Mg₃Au₂Zn intermetallic in P4/mmm | SevenNet-0 (machine-learned potential) | elastic constant C44: 24.65 GPa | Poisson's ratio (Hill average): 0.418
Mg₂Ag₃In intermetallic in P-3m1 | PET-OMAD-S (machine-learned potential) | elastic constant C44: 20.62 GPa | Poisson's ratio (Hill average): 0.360 | longitudinal speed of sound in a polycrystal: 3.713 km/s | transverse speed of sound in a polycrystal: 1.735 km/s | elastic Debye temperature: 221.7 K
barium lead palladium oxide Ba₂PbPdO₄ in I4/mmm | MACE-MPA-0 (machine-learned potential) | elastic constant C44: 21.34 GPa | highest zone-centre vibration of the computed cell: 476.6 cm⁻¹ | Poisson's ratio (Hill average): 0.313 | longitudinal speed of sound in a polycrystal: 4.017 km/s | transverse speed of sound in a polycrystal: 2.097 km/s | elastic Debye temperature: 265.6 K
TaNi₂Au intermetallic in Fmmm | EAM (force field) | elastic constant C44: 85.68 GPa | Poisson's ratio (Hill average): 0.418 | longitudinal speed of sound in a polycrystal: 3.620 km/s | transverse speed of sound in a polycrystal: 1.357 km/s | elastic Debye temperature: 190.4 K
CoCu2Al3 in P3m1 | PET-OMat-S (machine-learned potential) | elastic constant C44: 47.95 GPa | Poisson's ratio (Hill average): 0.315 | longitudinal speed of sound in a polycrystal: 5.752 km/s | transverse speed of sound in a polycrystal: 2.991 km/s | elastic Debye temperature: 420.1 K
BaLi₂GeO₄ in I-42m | rigid-ion Morse (force field) | elastic constant C44: 23.98 GPa | Poisson's ratio (Hill average): 0.315 | longitudinal speed of sound in a polycrystal: 5.090 km/s | transverse speed of sound in a polycrystal: 2.648 km/s | elastic Debye temperature: 374.9 K
Cr2SbTe6 in P-31m | MACE-MPA-0 (machine-learned potential) (remark: not the ground state) | elastic constant C44: 11.38 GPa | Poisson's ratio (Hill average): 0.354 | longitudinal speed of sound in a polycrystal: 2.837 km/s | transverse speed of sound in a polycrystal: 1.350 km/s | elastic Debye temperature: 147.4 K
Al₂Ti₈C₃N₃ in P3m1 | PET-OMat-S (machine-learned potential) | elastic constant C44: 127.8 GPa | Poisson's ratio (Hill average): 0.209
CaRh2Al2 in P4/nmm | PET-MAD-S 1.6 (machine-learned potential) | elastic constant C44: 30.19 GPa | Poisson's ratio (Hill average): 0.344 | longitudinal speed of sound in a polycrystal: 5.170 km/s | transverse speed of sound in a polycrystal: 2.520 km/s | elastic Debye temperature: 321.0 K
Nb₆WRh intermetallic in I4/mmm | PET-OMAD-S (machine-learned potential) | elastic constant C44: 44.88 GPa | Poisson's ratio (Hill average): 0.364 | longitudinal speed of sound in a polycrystal: 4.889 km/s | transverse speed of sound in a polycrystal: 2.257 km/s | elastic Debye temperature: 295.6 K
BaCaAu₂ intermetallic in Fm-3m | LDA | elastic constant C44: 22.56 GPa | Poisson's ratio (Hill average): 0.334 | longitudinal speed of sound in a polycrystal: 3.048 km/s | transverse speed of sound in a polycrystal: 1.521 km/s | elastic Debye temperature: 172.1 K
LaAlPb₂ intermetallic in P-3m1 | SevenNet-0 (machine-learned potential) | elastic constant C44: 7.90 GPa | highest zone-centre vibration of the computed cell: 215.6 cm⁻¹ | Poisson's ratio (Hill average): 0.414 | longitudinal speed of sound in a polycrystal: 2.538 km/s | transverse speed of sound in a polycrystal: 0.973 km/s | elastic Debye temperature: 105.3 K
Hf2Au3 in I4/mmm | PET-OMat-S (machine-learned potential) | elastic constant C44: 52.73 GPa | Poisson's ratio (Hill average): 0.403
Lu₃Ni₂PdPb₃ intermetallic in P-62m | SevenNet-l3i5 (machine-learned potential) | elastic constant C44: 30.47 GPa | highest zone-centre vibration of the computed cell: 166.2 cm⁻¹ | energy of mixing from LuNiPb and LuPdPb in the P-62m structure: 28.90 meV/atom | Poisson's ratio (Hill average): 0.384 | longitudinal speed of sound in a polycrystal: 3.040 km/s | transverse speed of sound in a polycrystal: 1.319 km/s
rubidium manganese fluoride Rb₂MnF₅ in P4/mmm | r2SCAN (remark: not the ground state) | elastic constant C44: 11.72 GPa | largest spin moment on one atom: 3.728 μB | Poisson's ratio (Hill average): 0.278 | longitudinal speed of sound in a polycrystal: 3.440 km/s | transverse speed of sound in a polycrystal: 1.909 km/s | elastic Debye temperature: 238.2 K [lab value: ordered moment = 3.3 μB (for Mn, neutron powder diffraction)]
Cd3ZnTe4 in I-42m | r2SCAN | elastic constant C44: 22.96 GPa | Poisson's ratio (Hill average): 0.329 | longitudinal speed of sound in a polycrystal: 3.377 km/s | transverse speed of sound in a polycrystal: 1.706 km/s | elastic Debye temperature: 177.3 K
Zr3RhCo2Ga3 in P-62m | PET-OMat-S (machine-learned potential) | elastic constant C44: 89.70 GPa | Poisson's ratio (Hill average): 0.309 | longitudinal speed of sound in a polycrystal: 5.312 km/s | transverse speed of sound in a polycrystal: 2.795 km/s | elastic Debye temperature: 368.2 K
Ti₂CAs in P6₃/mmc | PET-MAD-S 1.6 (machine-learned potential) | elastic constant C44: 164.4 GPa | Poisson's ratio (Hill average): 0.185
K2TeBr4 in I4/mmm | PBEsol | elastic constant C44: 4.05 GPa | highest zone-centre vibration of the computed cell: 165.2 cm⁻¹ | Poisson's ratio (Hill average): 0.274 | longitudinal speed of sound in a polycrystal: 2.298 km/s | transverse speed of sound in a polycrystal: 1.283 km/s | elastic Debye temperature: 129.9 K
magnesium beryllium lead phosphide MgBePb₂P₄ in I-4 | PBEsol | elastic constant C44: 39.84 GPa | Poisson's ratio (Hill average): 0.289 | longitudinal speed of sound in a polycrystal: 4.442 km/s | transverse speed of sound in a polycrystal: 2.420 km/s | elastic Debye temperature: 281.9 K
iron boride Fe₃B₂ in P4/mbm | r2SCAN (remark: doubtful) | elastic constant C44: 192.1 GPa | Poisson's ratio (Hill average): 0.220 | longitudinal speed of sound in a polycrystal: 7.914 km/s | transverse speed of sound in a polycrystal: 4.743 km/s | elastic Debye temperature: 755.4 K
tantalum niobium vanadium carbide Ta₂Nb₂V₃C₇ in R-3m | PET-OMat-S (machine-learned potential) | elastic constant C44: 201.2 GPa | Poisson's ratio (Hill average): 0.242
strontium copper oxide SrCuO₂ in Cmmm | SevenNet-0 (machine-learned potential) | elastic constant C44: 43.25 GPa | Poisson's ratio (Hill average): 0.273 | longitudinal speed of sound in a polycrystal: 5.775 km/s | transverse speed of sound in a polycrystal: 3.229 km/s | elastic Debye temperature: 448.5 K
TaCs₂Br₂I₄ in C2/m | SevenNet-l3i5 (machine-learned potential) | elastic constant C44: 4.12 GPa | Poisson's ratio (Hill average): 0.323 | longitudinal speed of sound in a polycrystal: 1.638 km/s | transverse speed of sound in a polycrystal: 0.837 km/s | elastic Debye temperature: 79.26 K